According to AM05, Co2MoTa (Cmmm) has a V/N of 13 Å³ per atom.

According to MACE-MPA-0 (machine-learned potential), CuNi2Co (P2/m) (-0.8% strain applied along the [010] axis) has a V/N of 11 Å³ per atom.

At the SevenNet-l3i5 (machine-learned potential) level, HgCd3S3Se (Pm) (+3% strain applied along the [001] axis) shows a V/N of 28 Å³ per atom.

According to PBE+D3(BJ), HfSSe (R3m) (+1.2% strain applied along the [1-100] axis) has a V/N of 23 Å³ per atom.

At the PET-OMat-S (machine-learned potential) level, Zr3HfO8 (P-4m2) (-0.75% (001) biaxial strain) shows a V/N of 11 Å³ per atom.

In experiments on LiAg (Pm-3m), the volume is 15.90 Å³/atom (diffraction). According to PBE+D3(BJ), β-LiAg (Pm-3m) has a V/N of 15 Å³ per atom.

According to PET-MAD-S 1.6 (machine-learned potential), InScN2 (P4/mmm) (-1.5% strain applied along the [100] axis) has a V/N of 12 Å³ per atom.

According to rev-vdW-DF2, Ge2TeSe (Pmc21) (-3.6% strain applied along the [100] axis) has a V/N of 26 Å³ per atom.

According to DFT (PBEsol), NbErC2 (R-3m) has a V/N of 12 Å³ per atom.

At the DFT (PBEsol) level, Al2CoLa (Cmmm) (+2% (001) biaxial strain) shows a V/N of 20 Å³ per atom.

When Sn (Fd-3m) is measured, the volume is 34.19 Å³/atom (diffraction). At the GFN1-xTB (tight binding) level, α-Sn (Fd-3m) shows a V/N of 34 Å³ per atom.

According to DFT (PBEsol), ZnCdSSe (P3m1) (-0.75% (0001) biaxial strain) has a V/N of 24 Å³ per atom.

At the PET-MAD-S 1.6 (machine-learned potential) level, SnSi2Ge3 (C222) shows a V/N of 24 Å³ per atom.

Experimentally, unstrained Ti2N (P42/mnm) has a volume of 12.37 Å³/atom (diffraction). According to GFN1-xTB (tight binding), epsilon-Ti2N (-0.5% (001) biaxial strain) has a V/N of 12 Å³ per atom.

According to DFT-LDA, WS3 (Pm-3m) has a V/N of 24 Å³ per atom.

In the lab, Zn2Te3O8 (C2/c) shows a volume of 14.82 Å³/atom (diffraction). At the PET-OMat-S (machine-learned potential) level, Zn2Te3O8 (C2/c) shows a V/N of 16 Å³ per atom.

Measurements on unstrained Sc2O3 (Ia-3) find a volume of 11.89 Å³/atom (296 K, diffraction). According to CHGNet 0.3.0 (machine-learned potential), Sc2O3 (R3m) (+1.2% uniaxial strain along [11-20]) has a V/N of 13 Å³ per atom.

At the PET-MAD-S 1.6 (machine-learned potential) level, Ti2NbSi2Ge (P2/m) (+4.5% (001) biaxial strain) shows a V/N of 16 Å³ per atom.

According to DFT (PBEsol), CrCs2S2 (Ibam) has a V/N of 31 Å³ per atom.

At the DFT (PBEsol) level, cubic AlP (at 3 GPa) shows a V/N of 20 Å³ per atom.

When unstrained H3TeCCl3 (P21/c) is measured, the volume is 18.84 Å³/atom (diffraction). At the PET-MAD-S 1.6+D3(BJ) (machine-learned potential) level, H3TeCCl3 (P21/c) (+1% strain applied along the [010] axis) shows a V/N of 19 Å³ per atom.

In experiments on SiC (R3m) at ambient pressure, the volume is 10.36 Å³/atom (diffraction). According to DFT (PBEsol), 4H-SiC (P63mc) (at 4 GPa) has a V/N of 10 Å³ per atom.

At the DFT (PBE) level, Cd2STe (R3m) shows a V/N of 31 Å³ per atom.

Experiment gives KBr (Fm-3m) at ambient pressure a volume of 35.94 Å³/atom (diffraction). At the DFT-LDA level, rock-salt KBr (Fm-3m) (at 2 GPa) shows a V/N of 30 Å³ per atom.